- Cd2SePo (I-42d): hybrid DFT (HSE06) ρ_calc 6.371 g/cm³, mean nearest-neighbour (NN) spacing 2.736 Å, lattice parameter a 6.455 Å, c-axis length 12.83 Å, mean separation ⟨d⟩ between selenium and its 4 closest neighbors 2.678 Å
- scandium silver silicide ScAgSi (P-6m2): DFT (PBEsol) ρ_calc 5.902 g/cm³, mean nearest-neighbour (NN) spacing 2.651 Å, lattice parameter a 4.333 Å, c-axis length 3.131 Å, mean Si-site bond distance (CN = 3) 2.502 Å
- NaZnP (P63/mmc): DFT (PBEsol) ρ_calc 3.356 g/cm³, mean nearest-neighbour (NN) spacing 2.586 Å, lattice parameter a 3.995 Å, c-axis length 8.544 Å, mean P-site bond distance (CN = 10) 2.978 Å
- W3Zn intermetallic (Pm-3n): DFT (PBEsol) ρ_calc 17.07 g/cm³, mean nearest-neighbour (NN) spacing 2.539 Å, lattice parameter a 4.933 Å, mean W-site bond distance (CN = 14) 2.866 Å
- HfZn intermetallic (P4/mmm): DFT (r2SCAN) ρ_calc 11.49 g/cm³, mean nearest-neighbour (NN) spacing 2.840 Å, lattice parameter a 3.277 Å, c-axis length 3.283 Å, mean Hf-site bond distance (CN = 12) 2.985 Å
- MgZn3SeTe3 (R3m): DFT (r2SCAN) ρ_calc 5.039 g/cm³, mean nearest-neighbour (NN) spacing 2.592 Å, lattice parameter a 4.303 Å, c-axis length 42.07 Å, mean Zn-site bond distance (CN = 4) 2.627 Å
- Cd2Mg2SSe3 (P3m1): hybrid DFT (HSE06) ρ_calc 4.206 g/cm³, mean nearest-neighbour (NN) spacing 2.560 Å, lattice parameter a 4.244 Å, c-axis length 13.73 Å, mean Mg-site bond distance (CN = 4) 2.566 Å
- scheelite ZrGeO4: DFT (r2SCAN) ρ_calc 6.017 g/cm³, mean nearest-neighbour (NN) spacing 1.833 Å, lattice parameter a 4.872 Å, mean Zr-site bond distance (CN = 8) 2.210 Å [measured: a = 4.866, c = 10.55 Å]